{"formula": "rutile GeO2", "sg": "P42/mnm, No. 136", "case": "temperature: 900, bands: hse06, doping: 21", "xc": "Boltzmann transport at a constant relaxation time (r²SCAN's bands fitted to HSE06's, with spin-orbit coupling)", "p-type power factor maximised over carrier concentration at 900 K for a 10 fs scattering time [μW/(cm K²)]": 25.0, "p-type PF_max (best axis, 900 K, τ = 10 fs) [μW/(cm K²)]": 25.8, "peak σS² along the most favourable axis relative to σS² along the least favourable axis at equal p-type doping (900 K)": 1.0}
{"formula": "FeNaO2", "sg": "I-42d, No. 122", "xc": "r²SCAN+U", "ΔE_f [eV/atom]": -1.78, "measured": "Na2Fe2O4 (phase not stated): formation enthalpy -1330.5 kJ/mol (298 K)"}
{"formula": "Lu6STe2", "sg": "P21/c, No. 14", "xc": "r²SCAN", "V/N [Å³ per atom]": 25.7}
{"formula": "Ni5Pt4", "sg": "I4/mmm", "case": "(110) surface", "xc": "r²SCAN", "surface energy [J/m2]": 1.94}
{"formula": "AgCuCdSiSe4", "sg": "I-4", "xc": "r²SCAN", "shear modulus μ [GPa]": 19, "modulus of elasticity [GPa]": 52}
{"formula": "CuKTe", "sg": "P63/mmc, No. 194", "xc": "r²SCAN", "ε_s": 8.9}
{"formula": "Nb2Pd3Se8", "sg": "Pbam, No. 55", "xc": "perturbation theory (r²SCAN)", "ε_∞ (AMSET input)": 13.3}
{"formula": "AlCa2O6Ta", "sg": "P21/c, No. 14", "xc": "r²SCAN", "V/N [Å³ per atom]": 11.1}
{"formula": "BaMgO2", "sg": "P3121, No. 152", "xc": "a calculation of effective masses (r²SCAN on HSE06's structure, without spin-orbit coupling)", "direction-averaged hole mass [m0]": 8.60, "m_h* along the lightest direction [m0]": 6.28, "maximum eigenvalue of the hole effective-mass tensor [m0]": 10.56, "hole DOS mass [m0]": 13.13, "VB1–VB2 splitting at the VBM [eV]": 0.21, "minimum energy spacing between the highest and second-highest valence bands near the band edge [eV]": 0.00}
{"formula": "BiP5", "sg": "P21/m", "xc": "r²SCAN", "shear modulus μ [GPa]": 31, "modulus of elasticity [GPa]": 77}
{"formula": "Ga4Ti2Zr(112) surface", "sg": "I4/mmm, No. 139", "xc": "r²SCAN", "surface energy [J/m2]": 1.64}
{"formula": "A15 AuTa3", "case": "temperature: 300", "xc": "self-consistent phonons (a learned potential corrected by r²SCAN, on DFT's structure as the potential relaxed it when warm)", "lowest static phonon frequency in the supercell at 300 K (SCPH, r2SCAN-corrected potential) [cm-1]": 30, "static ω of the softest cell-doubling phonon (T = 300 K, SCPH, r²SCAN-corrected ML potential) [cm-1]": 30, "static SCPH frequency of the lowest zone-center optical mode at 300 K using an r2SCAN-corrected MLIP [cm-1]": 76, "anharmonicity measure σ including zero-point motion at 300 K from SCPH with an r2SCAN-corrected potential": 0.18, "volume at 300 K from SCPH with an r2SCAN-corrected machine-learned potential [Å³ per atom]": 17.79, "F_vib(300 K, SCPH, r2SCAN-corrected MLIP) [meV/atom]": -53.2, "measured": "volume 17.78 Å³/atom (diffraction)"}
{"formula": "AuGaZr", "sg": "P-6m2, No. 187", "xc": "G0W0 from r²SCAN", "excited-electron lifetime at 2 eV from one-shot GW [fs]": 6.2, "λ_IMFP of electrons at an energy of 2 eV (G0W0) [nm]": 1.7, "λ_IMFP of electrons at an energy of 5 eV (G0W0) [nm]": 0.7, "quasihole lifetime at 2 eV from one-shot GW [fs]": 7.4, "G0W0 hole inelastic mean free path at 2 eV [nm]": 3.3}
{"formula": "MnSb2Ti5(110) surface", "sg": "I4/mcm, No. 140", "xc": "r²SCAN", "surface energy [J/m2]": 1.20}
{"formula": "BaO2Zn(01-12) surface", "sg": "P3121, No. 152", "xc": "r²SCAN+rVV10", "surface energy [J/m2]": 1.00}
{"formula": "Ba2InSe5Y", "sg": "Cmc21, No. 36", "xc": "HSE06 with spin-orbit coupling where it matters, over all directions", "electron effective mass m* [m0]": 0.26}
{"formula": "AsCdP", "sg": "Pna21, No. 33", "xc": "HSE06", "ΔE_f [eV/atom]": -0.14}
{"formula": "Ni2Pd3(13-1) surface", "sg": "C2/c, No. 15", "xc": "r²SCAN", "work function [eV]": 4.68}
{"formula": "CrLaOS2", "sg": "Pnma, No. 62", "xc": "r²SCAN", "calculated Kane energy E_P of the lowest direct interband transition [eV]": 0.00}
{"formula": "Lu2O5Zr", "sg": "C2/c, No. 15", "xc": "HSE06", "calculated electronic band gap [eV]": 5.88}
{"formula": "NOF", "sg": "P212121", "xc": "HSE06", "calculated electronic band gap [eV]": 4.88}
{"formula": "LaCoSi3", "sg": "I4mm", "xc": "isotropic Eliashberg theory in r²SCAN", "isotropic Eliashberg T_c (r2SCAN) [K]": 0.4}
{"formula": "HfZr4N", "sg": "C2/c", "case": "(11-1) surface", "xc": "r²SCAN", "surface energy [J/m2]": 2.03}
{"formula": "TbScS3", "sg": "Pnma", "xc": "HSE06", "remark": "4f levels left out", "calculated electronic band gap [eV]": 2.75}
{"formula": "BaO2Rb2", "sg": "P21/c, No. 14", "xc": "PBE0", "ΔE_f [eV/atom]": -1.56}
{"formula": "GeSnY", "sg": "Cmcm, No. 63", "xc": "r²SCAN", "calculated electronic band gap [eV]": 0.00}
{"formula": "Hf4C3N", "sg": "Pm-3m", "xc": "Ziman's formula (on r²SCAN's electron-phonon coupling, with PBEsol's spin-orbit correction)", "r2SCAN phonon-limited temperature coefficient of resistivity α at 300 K with any correction for spin-orbit coupling [% per K]": 0.479}
{"formula": "Cd4S5Zn", "sg": "R3m, No. 160", "xc": "Boltzmann transport at a constant relaxation time (r²SCAN's bands fitted to HSE06's, with spin-orbit coupling)", "peak σS² along the most favorable axis relative to σS² along the least favorable axis at equal n-type doping (600 K)": 1.0, "peak σS² along the most favourable axis relative to σS² along the least favourable axis at equal p-type doping (600 K)": 1.8, "Fermi surface complexity factor at a hole concentration of 10²¹ cm⁻³ and 600 K": 1.9}
{"formula": "Au2Sb3", "sg": "R-3m, No. 166", "xc": "Eliashberg theory (on r²SCAN's linear response, with PBEsol's spin-orbit correction)", "intrinsic coherence length ξ_0 (r²SCAN, SOC-corrected where applicable) [nm]": 84, "λ × mean-squared phonon energy from r2SCAN (SOC correction included, if any) [meV²]": 98, "r2SCAN logarithmically averaged phonon energy ħω_log, with the spin-orbit coupling correction if any [meV]": 8.2}
{"formula": "Bi2O2Sr5", "sg": "P4/mmm, No. 123", "xc": "r²SCAN+rVV10", "r2SCAN-BTE κ_l ∥ a at 300 K [W/m·K]": 2.61, "b-axis lattice thermal conductivity at 300 K from the Boltzmann transport equation with r2SCAN [W/m·K]": 2.61, "lattice thermal conductivity along the c axis at 300 K (BTE, r2SCAN) [W/m·K]": 2.18, "mean free path above which phonons carry half of the heat at 300 K (Boltzmann transport, r²SCAN) [nm]": 10.8, "direction-averaged phonon thermal conductivity of the isotopically pure crystal at 300 K from the Boltzmann transport equation with r2SCAN [W/m·K]": 2.47, "4-phonon to total scattering rate ratio for heat-carrying modes (phonon BTE, r2SCAN, 300 K) [%]": 8.5}
{"formula": "CsCuS3Zr", "sg": "Cmcm, No. 63", "xc": "HSE06", "κ_L along a at 300 K (HSE06, BTE) [W/m·K]": 3.47, "BTE-calculated LTC along the b axis at 300 K using HSE06 [W/m·K]": 0.78, "κ_L,c (300 K, BTE, HSE06) [W/m·K]": 2.59, "phonon mean free path at 50% cumulative lattice thermal conductivity at 300 K (BTE, HSE06) [nm]": 8.4, "directionally averaged lattice thermal conductivity κ_L of the isotopically pure crystal at 300 K from the HSE06 phonon BTE [W/m·K]": 2.30, "relative contribution of four-phonon processes to the scattering of heat-carrying modes at 300 K, from the Boltzmann transport equation with HSE06 [%]": 15.4}
{"formula": "MoTi5Zn4", "sg": "P4/mmm, No. 123", "xc": "r²SCAN", "V/N [Å³ per atom]": 15.6}